DFT results

compound  space group  case  functional  result  measured
NTa₈W₅₆  I4mm, tetragonal  NSP calculation  r2SCAN  density 18.79 g/cm³; cohesive energy 7.96 eV/atom; states at Fermi level 0.355 per eV per atom  -
CdSO₄ (cadmium sulfate)  Cmcm, orthorhombic  -  r2SCAN  volume 13 Å³ per atom  CdSO4 (Pmn21): volume = 12.12 Å³/atom (diffraction)
LiPdSn₄  I4/mcm, tetragonal  -  r2SCAN+rVV10  formation energy -0.3 eV per atom  -
DySnZn  P6₃/mmc, hexagonal  -  r2SCAN+rVV10  elongation of the equilibrium shape 1; flatness of the equilibrium shape 1.122; mean surface energy of the equilibrium shape 1.33 J/m²; formation energy of a 5 nm particle -0.473 eV per atom; sphericity of the equilibrium shape 0.95  -